How well do first-principles methods describe Tl2HgSnSe4 (I-42m)?

### Density
| source | value | notes |
|---|---|---|
| expt. | 7.7871 g/cm³ | tetragonal, X-ray density |
| GGA-PBE | 7.22 g/cm³ | calculated |
| HSEsol | 7.89 g/cm³ | calculated |
| HSE | 7.39 g/cm³ | calculated |
| r²SCAN | 7.47 g/cm³ | calculated |
| r²SCAN+rVV10 | 7.76 g/cm³ | calculated |
| HSE06+D3 | 8.14 g/cm³ | calculated |

### Lattice constant c
| source | value | notes |
|---|---|---|
| expt. | 6.885 Å | tetragonal |
| HSE | 6.99 Å | calculated |
| r²SCAN | 6.988 Å | calculated |

### Lattice constant a
| source | value | notes |
|---|---|---|
| expt. | 8.041 Å | tetragonal |
| r²SCAN | 8.148 Å | calculated |
| HSE | 8.197 Å | calculated |

### Band gap
| source | value | notes |
|---|---|---|
| expt. | 1.26 eV | - |
| mBJ | 1.02 eV | calculated |
| HSEsol | 0.99 eV | calculated |
| HSE06+D3 | 0.96 eV | calculated |
| DD-r²SCANH with spin-orbit coupling | 1.19 eV | calculated |
| GW (G₀W₀@r²SCAN) | 1.45 eV | calculated |
| an optimally tuned hybrid with spin-orbit coupling | 1.03 eV | calculated |
| r²SCAN+rVV10 | 0.81 eV | calculated |
| r²SCAN | 1.04 eV | calculated |
| GGA-PBE | 0.78 eV | calculated |
| HSE | 1.13 eV | calculated |
| DD-RSH-CAM with spin-orbit coupling | 0.99 eV | calculated |